Computed values

Within PBEsol+DMFT, TaTiMn4B2 [Amm2] (+2.4% uniaxial strain along [100]) is found to have a largest lasting moment of a d shell in the paramagnet of 0.456 μB, a largest instantaneous moment of a d shell of 1.976 μB and a mass enhancement of the quasiparticles of 1.470.

Within PET-OMAD-S (machine-learned potential), SrP [P63/mmc] (started as wurtzite) is found to have a volume of 35.6 Å³/atom. When SrP (P-62m) is measured, the volume is 28.14 Å³/atom (diffraction).

Within r2SCAN, tetragonal ordered CuS0.5Te0.5 [I-42d] is found to have a volume of 20.7 Å³/atom.

monoclinic PdPtIn3 [P2/m] was studied in r2SCAN, where its volume equals 20.1 Å³/atom.

SrMgZnF6 [P312] (-0.5% biaxial strain in the (0001) plane) was studied in HSE06, where its calculated band gap equals 7.76 eV.

SbB4N5 [I-4] (on the lattice of AlB4N5) was studied in PBEsol (remark: doubtful: the gap is so narrow that the bands may be crossed or inverted), where its calculated smallest direct gap equals 0.124 eV.

YFeI [P-3m1] was studied in LDA, where its net magnetic moment equals 0.35 μB/atom.

Within PET-OMAD-S (machine-learned potential), Ir2CuAl4 [R-3m] is found to have a shear modulus (Hill average) of 52.50 GPa, a Young's modulus (Hill average) of 141.7 GPa, an elastic constant C11 of 262.3 GPa, an elastic constant C12 of 126.6 GPa, an elastic constant C13 of 101.8 GPa and an elastic constant C33 of 236.4 GPa.

monoclinic NbMoW5 [Cm] (-1.5% (001) biaxial strain) was studied in r2SCAN, where its density of states within about 0.2 eV of the Fermi level equals 0.379 states/eV per atom, its energy relative to the unstrained cell equals 10.76 meV/atom and its mean in-plane stress, positive in tension equals -7.076 GPa.

Within r2SCAN+D3(BJ), tetragonal MgAg2HfSe4 [I-4] is found to have a volume of 26.8 Å³/atom.

tetragonal BaAgSeF [P4/nmm] was studied in SevenNet-0 (machine-learned potential), where its volume equals 23.2 Å³/atom.

CuOBr [Pna21] was studied in r2SCAN (remark: doubtful: it includes the strain energy of another functional's geometry), where its formation energy equals -0.46 eV/atom.

trigonal Pt3AgCu4In4 [P3m1] was studied in SG4, where its density of states within about 0.4 eV of the Fermi level equals 0.327 states/eV per atom.

SrMgZnSi2 [P4/nmm] was studied in r2SCAN, where its density of states within about 0.4 eV of the Fermi level equals 0.189 states/eV per atom and its energy relative to the I-4m2 order equals -11.01 meV/atom.

Within PBEsol, Mn2Pt3Ni3 [P1] is found to have a net magnetic moment of 0.00 μB/atom.

tetragonal Ca4AuO5 [I4/m] was studied in r2SCAN+D3(BJ), where its density of states within about 0.2 eV of the Fermi level equals 0.447 states/eV per atom.